Computed values

crystal & symmetry & system & functional & remark & result & observed \\
\hline
Pd5AgP & P4/mmm & - & PET-OMat-S (machine-learned potential) & - & formation energy per atom -0.32 eV/atom & - \\
Al4NPAs2 & P3m1 & - & GFN1-xTB (tight binding) & without LO-TO splitting & highest phonon wavenumber at q = 0 (without LO–TO splitting) 568 1/cm & - \\
CrAs2Se6 & R3 & +2.4% biaxial strain in the (0001) plane & rev-vdW-DF2 & - & a 6.511 Å; lattice constant c 19.73 Å; crystal density 4.647 g/cm³; mean distance to the closest neighbouring atom 2.429 Å; shortest center-to-vertex distance in the As coordination polyhedron 2.413 Å; longest As–X distance (X = first-shell neighbor) 2.433 Å & - \\
CeCo3B2 & P6/mmm & +3% biaxial strain in the (0001) plane & PBEsol & - & average volume per atom 10.9 Å^3/atom & unstrained CeCo3B2 (P6/mmm): volume = 11.23 Å³/atom (diffraction) \\